{"compound": "La2ScS3", "space_group": "Immm", "method": "WC", "remark": "doubtful: it includes the strain energy of another functional's geometry", "E_mix (ref. LaS and ScS, both Fm-3m) [meV per atom]": 76.51}
{"compound": "Heusler Co2GaMn", "method": "DFT-PBEsol", "density of electronic states g(E) within roughly 0.2 eV on either side of the Fermi level [states/eV per atom]": 0.557, "mean Fermi velocity ⟨v_F⟩ [10⁵ m/s]": 1.899, "spin polarization near the Fermi level [%]": 75.42, "largest on-site spin moment [μ_B]": 2.575, "expt.": "ordered moment = 3 μB (L21, for Mn)"}
{"compound": "calcite (CCaO3)", "method": "DFT-PBEsol", "effective mass of electrons [m_e]": 1.79}
{"compound": "C15 NbCr2", "space_group": "Fd-3m", "method": "DFT (LDA)", "remark": "doubtful", "density of electronic states g(E) within roughly 0.4 eV on either side of the Fermi level [states/eV per atom]": 1.069}
{"compound": "SSeW", "space_group": "P-3m1", "system": "two-dimensional structure, 3 layers", "method": "HSE06@PBE", "computed band gap E_g [eV]": 1.37, "expt.": "SSeW (P3m1): optical gap = 1.89 eV (film, 1 layer, 4 K, reflectance contrast and photoluminescence)"}
{"compound": "Se4SnTi", "space_group": "P-3m1", "system": "under +1% of biaxial strain in the (0001) plane", "method": "PBE+D3(BJ)", "unit-cell edge length a [Å]": 3.717, "c-axis length [Å]": 11.76}
{"compound": "FeNi", "space_group": "Pmmn", "method": "PET-OMat-S (machine-learned potential)", "cell volume per atom [A^3/atom]": 11.2, "expt.": "FeNi (P4/mmm): volume = 11.49 Å³/atom (diffraction)"}
{"compound": "FeB", "space_group": "Cmcm", "method": "DFT-PBE", "density of electronic states g(E) within roughly 0.2 eV on either side of the Fermi level [states/eV per atom]": 0.781, "mean Fermi velocity ⟨v_F⟩ [10⁵ m/s]": 2.606, "spin polarization near the Fermi level [%]": -50.98, "largest on-site spin moment [μ_B]": 1.234, "expt.": "FeB (Pnma): ordered moment = 1.1 μB (for Fe, 4 K, magnetisation)"}